| formula | space group | system | measured | method | remark | volume [Å³/atom] |
|---|---|---|---|---|---|---|
| half-Heusler TaIrGe | - | +1% biaxial strain in the (110) plane | - | PET-MAD-S 1.6 (machine-learned potential) | - | 18.2 |
| rhombohedral BaTiO3 | No. 160 | - | volume = 12.84 Å³/atom (diffraction) | rigid-ion Morse (force field) | doubtful | 12.8 |
| LaPtSb | No. 186 | - | - | rSCAN | - | 25.4 |
| AgCuV2O4 | No. 187 | - | - | PET-OMat-S (machine-learned potential) | doubtful: it relaxed to a cell whose proportions differ from the given one's by over 8% | 12.4 |
| V2WTi | No. 225 | at 3 GPa | - | SevenNet-0 (machine-learned potential) | - | 14.6 |
| LiBaAs | P-6m2 | - | - | rev-vdW-DF2 | - | 27.1 |
| MnP-type NiSi | No. 62 | -3% uniaxial strain along [001] | unstrained NiSi (Pnma): volume = 12.09 Å³/atom (diffraction) | AM05 | - | 11.6 |
| Ta2WRh | No. 225 | - | - | HSE06 | - | 16.2 |
| TaVNi6 | Cmmm | +2% uniaxial strain along [100] | - | r²SCAN | - | 11.6 |
| kesterite Ag2ZnSnS4 | - | - | - | GGA-PBEsol | - | 22.3 |
| Al2SeS | No. 8 | - | - | r²SCAN+D3(BJ) | - | 24.2 |
| AgCu5 | No. 123 | at 20 GPa | - | PET-MAD-S 1.6 (machine-learned potential) | - | 11.1 |
| ScInAl2N4 | P-4m2 | +2.4% biaxial strain in the (001) plane | - | HSE06 | - | 12.7 |
| MgZnCdBeSe4 | No. 82 | - | - | HSE06 | - | 23.4 |
| Mg2NbPd2Au | No. 139 | - | - | GGA-PBEsol | - | 16.0 |
| Rb4KAgTe2H2 | No. 139 | - | - | GGA-PBEsol | - | 30.4 |